PET-OMat-S (machine-learned potential) gives LiIrSn2 in #63 (remark: doubtful: it relaxed to a cell whose proportions differ from the given one's by over 8%) an incompressibility of 71 GPa.

PET-OMat-S (machine-learned potential) gives Pd10Au2SeS in #139 (uniaxial strain ∥ [001]: +2%) an atomic volume of 16.3 Å3/atom.

PET-OMat-S+D3(BJ) (machine-learned potential) predicts that CdMgSeTe in #160 (remark: without LO-TO splitting) has a top zone-centre optical mode of 252 1/cm.

AM05 gives TiMnFePt in #47 (uniaxial strain ∥ [001]: +2.4%) a near-Fermi-level density of states (DOS, window half-width ≈ 0.2 eV) of 0.673 states/eV per atom, a Fermi-surface average of vF of 2.784 10⁵ m/s, a near-EF spin polarization of -19.67 % and a maximum spin magnetic moment on a single atom of 3.032 Bohr magnetons.

HSE06@PBE gives K6ZnCdH10 in I-42m (-1% biaxial strain in the (001) plane) a computed band gap Eg of 4.68 eV.

LAK gives Na2CuSnCl6 in #146 a near-Fermi-level density of states (DOS, window half-width ≈ 0.2 eV) of 0.207 states/eV per atom.

optB88-vdW predicts that InSb2Se4 in #8 (atomic ordering with Cm symmetry) (remark: doubtful: it includes the strain energy of another functional's geometry) has an enthalpy of formation of -0.33 eV/atom.

r2SCAN+rVV10 gives Mn2IrRh2PtAl2 in P-4m2 (P-4m2 order with 33% unlike pairs) a near-Fermi-level density of states (DOS, window half-width ≈ 0.4 eV) of 0.223 states/eV per atom, a near-EF spin polarization of 54.14 %, a maximum spin magnetic moment on a single atom of 3.900 Bohr magnetons and an energy per atom referenced to the P-4m2-ordered phase with 100% unlike pairs of 16.17 meV per atom.

PBEsol predicts that MnFePtNi5 in #38 has a maximum distance from Pt to its first-shell neighbors of 2.582 Å.

PBEsol gives KAg2AsCl6 in #146 (cell parameters taken from KAg2SbCl6) (remark: doubtful) a hole effective mass mh* harmonically averaged over directions of 2.329 mₑ.

r2SCAN gives NaBe4As3 in #166 an average electron effective mass of 0.32 mₑ.

r2SCAN gives TiVMo2O6 in #146 (uniaxial strain ∥ [0001]: +2%) (remark: doubtful) a near-EF spin polarization of -36.35 % and an elastic strain energy of 2.305 meV per atom.

SevenNet-0 (machine-learned potential) gives LaV2O6 in #12 (remark: doubtful: it relaxed to a cell whose proportions differ from the given one's by over 8%) an atomic volume of 16.7 Å3/atom.

r2SCAN predicts that pyrite-type PdSe2 (under 6 GPa) has an atomic volume of 19.1 Å3/atom. In the lab, PdSe2 (Pbca) at ambient pressure shows a volume of 21.20 Å³/atom (diffraction).

HSE06 predicts that Ba2AgHg4Sb3 in P-4m2 (on the lattice of Ba2AgAu4Sb3) has a computed band gap Eg of 0.00 eV.

LDA gives In2Ga2PSb3 in #156 (under 4 GPa) an atomic volume of 27.1 Å3/atom.